Calculations on Ti2Mo4In3C3 (space group C2/c) with DFT (r2SCAN) yield a mean Bader basin volume (Ti) of 9.8 Å³, a mean Bader basin volume (Mo) of 14.9 Å³, a mean Bader basin volume (In) of 21.8 Å³ and a mean Bader basin volume (C) of 10.5 Å³.

Calculations on La3PSe6 (space group Cmc2_1) with r²SCAN+rVV10 yield a hole mass (along c) of 0.54 m_e, a hole mass (along a) of 2.2 m_e and a hole mass (along b) of 3.4 m_e.

With DFT (r2SCAN), we obtain for Zr4GeP (space group P4/mcc) a permittivity at 633 nm (ε1) of 0.75 and a permittivity at 633 nm (ε2) of 20.

Calculations on Sc4Co3Au (space group P4/mmm) with DFT (r2SCAN) yield an electrons per atom (filled shells, Sc 3d) of 2.0, a band centre from the Fermi level (filled shells, Sc 3d) of -1.88 eV, an electrons per atom (filled shells, Co 3d) of 7.8, a band centre from the Fermi level (filled shells, Co 3d) of -1.99 eV, an electrons per atom (filled shells, Au 5d) of 9.5 and a band centre from the Fermi level (filled shells, Au 5d) of -5.59 eV.

With DFT (r2SCAN), we obtain for SrWN3 (space group P1) an elastic constant (C44) of 50.3 GPa, an elastic constant (C55) of 71.9 GPa, an elastic constant (C66) of 63.1 GPa, an elastic constant (C14) of 6.6 GPa, an elastic constant (C15) of 17.8 GPa and an elastic constant (C16) of 6.0 GPa.

With DFT (r2SCAN), we obtain for Mg3In3Sn (space group P63/m) a resistivity times mean free path along worst axis of 13.5 ×10⁻¹⁶ Ω m².

Calculations on Ca2Ga5Al3 (space group P-4m2) with DFT (r2SCAN) yield a mean Bader charge (Ca) of 1.40 e, a mean Bader charge (Ga) of -0.72 e and a mean Bader charge (Al) of 0.27 e.

Calculations on Ta6NbAl (space group Pm-3) with DFT (r2SCAN) yield a mean Bader charge (Ta) of 0.02 e, a mean Bader charge (Nb) of -0.02 e and a mean Bader charge (Al) of -0.08 e.

With DFT (r2SCAN), we obtain for HfRuPtCu (space group Pmmm) a nearest neighbours (Hf–Ru) of 2.70 Å and a nearest neighbours (Pt–Cu) of 2.70 Å.

With DFT (r2SCAN), we obtain for Hf4Sn2CN (space group P-3m1) an electrons per atom (filled shells, C 2p) of 3.3, a band centre from the Fermi level (filled shells, C 2p) of -3.94 eV, an electrons per atom (filled shells, N 2p) of 4.0 and a band centre from the Fermi level (filled shells, N 2p) of -6.07 eV.

Calculations on ZnIn2SnO6 (space group R3) with r²SCAN shifted to the HSE06 gap yield an onset of direct absorption at 1 per μm of 3.43 eV, a calculated onset above band gap of 0.46 eV, an onset of direct absorption at 10 per μm of 4.20 eV, a direct absorption at 589 nm of 0.00 per μm and an efficiency of an ideal solar cell 0.5 μm thick by direct absorption of 1.9 %.

With DFT (r2SCAN), we obtain for SrMg3Ag2 (space group C2/m) a width of hyperbolic range of 0.00 eV and a mean interband ε2 from 800 to 2500 nm of 46.

Calculations on EuFe4Al8 (space group I4/mmm) with DFT (r2SCAN) yield a reflectance (450 nm) of 49 %, a reflectance (550 nm) of 47 %, a reflectance (633 nm) of 50 % and a reflectance (650 nm) of 51 %.

Calculations on Mg2PtCu (space group I-4m2) with DFT (r2SCAN) yield a mean Bader charge (Mg) of 1.57 e, a mean Bader charge (Pt) of -2.35 e and a mean Bader charge (Cu) of -0.79 e.

Calculations on NaCdVO4 (space group Cmcm) with DFT (r2SCAN) yield a field gradient Vzz (V) of -0.81 ×10²¹ V/m², a field gradient's asymmetry (V) of 0.45, a quadrupole coupling size (V) of 1.02 MHz and a highest NQR line (V) of 0.214 MHz.

Calculations on Fe6IrGe (space group P4/mmm) with DFT (r2SCAN) yield a mean Bader basin volume (Fe) of 11.1 Å³, a mean Bader basin volume (Ir) of 18.6 Å³ and a mean Bader basin volume (Ge) of 15.4 Å³.

With r²SCAN+rVV10, we obtain for CdSe (space group I4/m) a volume of 33.7 Å³ per atom. In the lab, CdSe (P63mc) shows a volume of 28.05 Å³/atom (diffraction).

With DFT (r2SCAN), we obtain for LiCd3PS6 (space group Cc) a calculated least direct gap of 2.48 eV.

With DFT (r2SCAN), we obtain for Pd2Pt4Sb (space group P1) a states at the Fermi level of 0.80 per eV per atom.

With DFT (r2SCAN), we obtain for Y2Ru5GeB2 (space group P4/mbm) a field gradient Vzz (Y) of 11.5 ×10²¹ V/m², a field gradient's asymmetry (Y) of 0.74, a field gradient Vzz (Ge) of 8.27 ×10²¹ V/m², a field gradient's asymmetry (Ge) of 0.00, a quadrupole coupling size (Ge) of 39.2 MHz and a highest NQR line (Ge) of 6.53 MHz.

Calculations on Mn3Ru (space group Cmcm) with DFT (r2SCAN) yield a permittivity at 633 nm (ε1) of 4.0 and a permittivity at 633 nm (ε2) of 24.

With DFT (r2SCAN), we obtain for Ti8CoAg3 (space group P4/mmm) a plasma frequency of 3.09 eV, a rms Fermi velocity of 3.36 ×10⁵ m/s, a resistivity times mean free path of 18.8 ×10⁻¹⁶ Ω m², a lowest plasma frequency of 2.39 eV, a highest plasma frequency of 3.39 eV and a resistivity times mean free path along best axis of 15.8 ×10⁻¹⁶ Ω m².

With DFT (r2SCAN), we obtain for TbS2 (space group P4/nmm) an elastic constant (C11) of 172 GPa, an elastic constant (C12) of 73.1 GPa, an elastic constant (C13) of 53.3 GPa, an elastic constant (C33) of 186 GPa, an elastic constant (C44) of 51.0 GPa and an elastic constant (C66) of 31.1 GPa.

With DFT (r2SCAN), we obtain for CmWN3 (space group Ama2) an electron density of states mass of 0.91 m_e, an effective density of conduction states at 300 K of 2.2e+19 per cm³, a distance to the next conduction band of its spin of 0.68 eV, a hole mass of 5.3 m_e, a hole density of states mass of 9.8 m_e and an effective density of valence states at 300 K of 7.8e+20 per cm³.

With r²SCAN+rVV10, we obtain for Y2ZnTe (space group R-3m) a volume of 27.0 Å³ per atom.

Calculations on V2Fe3Al (space group Cmmm) with DFT (r2SCAN) yield a quadrupole coupling size (Al) of 5.48 MHz and a highest NQR line (Al) of 1.55 MHz.

Calculations on RhPt4 (space group I4/m) with DFT (r2SCAN) yield a plasma frequency of 7.08 eV, a rms Fermi velocity of 4.82 ×10⁵ m/s, a resistivity times mean free path of 5.47 ×10⁻¹⁶ Ω m², a lowest plasma frequency of 7.06 eV, a highest plasma frequency of 7.09 eV and a resistivity times mean free path along best axis of 5.46 ×10⁻¹⁶ Ω m².

Calculations on Cs2Pt3US6 (space group Fmmm) with r²SCAN+rVV10 yield a net moment of 0.17 μB per atom.

Calculations on Pt2CrAl (space group P4/mmm) with DFT (r2SCAN) yield a states at the Fermi level of 0.26 per eV per atom.

Calculations on IrPd3In4 (space group P4/mmm) with DFT (r2SCAN) yield a states at the Fermi level of 0.28 per eV per atom.

With r²SCAN+U+rVV10, we obtain for RbTi2Br8 (space group P-1) a calculated band gap of 0.00 eV.

With DFT (r2SCAN), we obtain for Ta3V2Ga3 (space group P6_3/mcm) a states at the Fermi level per eV per atom of its element (Ta 5d) of 0.62, a states at the Fermi level per eV per atom of its element (V 3d) of 0.60, a states at the Fermi level per eV per atom of its element (Ga 4s) of 0.036 and a states at the Fermi level per eV per atom of its element (Ga 4p) of 0.084.